BEEF-vdW run on VPd2Cu (Cmmm, orthorhombic) finished: average volume per atom = 14.3 Å³ per atom
SevenNet-l3i5 (machine-learned potential) run on titanium monoselenide (TiSe) (P-6m2, hexagonal) finished: average volume per atom = 17.6 Å³ per atom [expt.: TiSe (P63/mmc): volume = 17.06 Å³/atom (diffraction)]
r2SCAN meta-GGA run on tantalum tetratelluride (TaTe4) (P4/mcc, tetragonal) finished: average volume per atom = 30.4 Å³ per atom [expt.: TaTe4 (P4cc): volume = 28.89 Å³/atom (diffraction)]
AFQMC run on antifluorite dimagnesium carbide finished: average volume per atom = 13.4 Å³ per atom